First-principles data

Calculations on GaW4S8 [F-43m] with GGA-PBE yield a lattice constant a of 9.798 Å, a density ρ of 7.497 g/cm^3, a mean nearest-neighbour distance of 2.347 Å and a shortest interatomic distance d_min of 2.316 Å. With GGA-PBEsol, we obtain for a Pb-on-In substitution in ordered In0.25Ga0.75As [P-43m] (1 out of 4) a lattice constant a of 5.798 Å, a mean distance between the dopant and its 4 nearest neighbours of 2.717 Å and a volumetric strain based on volume per atom of 1.628 %. With r²SCAN, we obtain for a Pb-on-Cr substitution in CrCuS2 [R3m] (1 out of 7) a lattice constant a of 3.589 Å, a lattice parameter c of 18.31 Å, a mean distance between the dopant and its 7 nearest neighbours of 2.788 Å and a volumetric strain based on volume per atom of 4.253 %. With GGA-PBEsol, we obtain for Re2Hf [P6_3/mmc] a lattice constant a of 5.224 Å, a lattice parameter c of 8.562 Å, a density ρ of 18.09 g/cm^3, a mean nearest-neighbour distance of 2.721 Å and a shortest interatomic distance d_min of 2.533 Å. Measurements on Re2Hf (P63/mmc) find a = 5.249, c = 8.593 Å (MgZn2 type (C14)). With r2SCAN+D3(BJ), we obtain for SnPt2Se6 [P-3m1] a lattice constant a of 3.757 Å and a lattice parameter c of 16.75 Å. Calculations on B20 BeAu with r²SCAN yield a lattice constant a of 4.687 Å, a density ρ of 13.29 g/cm^3, a mean nearest-neighbour distance of 2.500 Å and a shortest interatomic distance d_min of 2.500 Å. In experiments on it, a = 4.67 Å (β, FeSi type (B20)). With DFT-LDA, we obtain for Na substituting for Li in alpha-LiAlO2 [R-3m] (1 in 16) a lattice constant a of 2.785 Å, a lattice parameter c of 14.11 Å, a mean distance between the dopant and its 6 nearest neighbours of 2.144 Å and a volumetric strain based on volume per atom of 1.480 %. With r²SCAN, we obtain for monoclinic BiBaO3 [C2/m] a lattice constant a of 10.64 Å, a b lattice parameter of 6.150 Å, a lattice parameter c of 6.207 Å and an interaxial angle β in the conventional cell of 125.3 deg. In the lab, it shows a = 4.354 Å (perovskite, pseudo-cubic cell parameter of monoclinic crystal, powder x-ray diffraction, on the paper's own axes). With GGA-PBEsol, we obtain for an Au-on-Cd substitution in CdCaGeP2 [P6_3mc] (1 out of 6) a lattice constant a of 3.952 Å, a lattice parameter c of 16.59 Å, a mean distance between the dopant and its 4 nearest neighbours of 2.437 Å and a volumetric strain based on volume per atom of -1.052 %. With GGA-PBEsol, we obtain for InGaAl2N4 [Pm] a lattice constant a of 5.241 Å, a b lattice parameter of 3.220 Å and a lattice parameter c of 5.610 Å. Calculations on Al3Ca2As3 [P4mm] with GGA-PBEsol yield a lattice constant a of 4.157 Å and a lattice parameter c of 9.250 Å. Calculations on GaPO4 [C222_1] with DFT-LDA yield a lattice constant a of 6.829 Å, a b lattice parameter of 6.870 Å, a lattice parameter c of 6.785 Å, a density ρ of 3.436 g/cm^3, a mean nearest-neighbour distance of 1.581 Å and a shortest interatomic distance d_min of 1.535 Å. In experiments on it, a = 6.967, b = 6.967, c = 6.866 Å (diffraction, on the paper's own axes) and the density is 3.26 g/cm³ (orthorhombic (pseudotetragonal), metastable modification, X-ray density).